Calculations on NaGa4 (I4/mmm) (-3.6% biaxial strain in the (001) plane) with PBEsol (remark: doubtful) yield a volume of 18.8 Å^3/atom. Experiment gives unstrained NaGa4 (I4/mmm) a volume of 19.96 Å³/atom (diffraction). Calculations on W2S3Se (P3m1) with GFN1-xTB (tight binding) yield a volume of 17.4 Å^3/atom. With PBEsol, we obtain for InFeNP (Pmm2) (biaxially strained by +3% in the (001) plane) a volume of 15.5 Å^3/atom. Calculations on tetragonal LiBO2 (-1.5% [001] uniaxial strain) with PBEsol yield a volume of 7.1 Å^3/atom. Experiment gives unstrained LiBO2 (P21/c) a volume of 9.26 Å³/atom (diffraction). With PBEsol, we obtain for TiAu2 (I4/mmm) (biaxially strained by -0.8% in the (001) plane) a volume of 16.3 Å^3/atom. Measurements on unstrained TiAu2 (I4/mmm) find a volume of 16.74 Å³/atom (diffraction). Calculations on TaSe2 (P63/mmc) with r²SCAN+rVV10 yield a volume of 22.4 Å^3/atom. As measured, it has a volume of 21.58 Å³/atom (diffraction). With PBEsol, we obtain for monoclinic WP2 (-3% [010] uniaxial strain) a volume of 14.2 Å^3/atom. Experiment gives unstrained WP2 (C2/m) a volume of 14.60 Å³/atom (diffraction). Calculations on half-Heusler CuCdSb with PBEsol yield a volume of 20.4 Å^3/atom.